Simulation summary

According to SevenNet-0 (machine-learned potential), monoclinic hafnium titanium niobium nitride Hf$_2$Ti$_3$NbN$_6$ [Cm] has a Hill-averaged shear modulus G$_H$ of 101.6 GPa, an E$_{Hill}$ of 271.6 GPa, a Poisson's ratio (Hill) of 0.337, a longitudinal sound speed in the polycrystalline material of 6.834 km/s, a shear sound speed (polycrystalline) of 3.393 km/s and a Debye temperature (elastic) of 515.7 K.
At the MS2 level, hexagonal rubidium hydride [P6$_3$/mmc] shows a theoretical lowest direct bandgap of 3.784 eV. Experiment gives RbH (Fm-3m) a band gap of 4.91 eV (powder, optical transmission).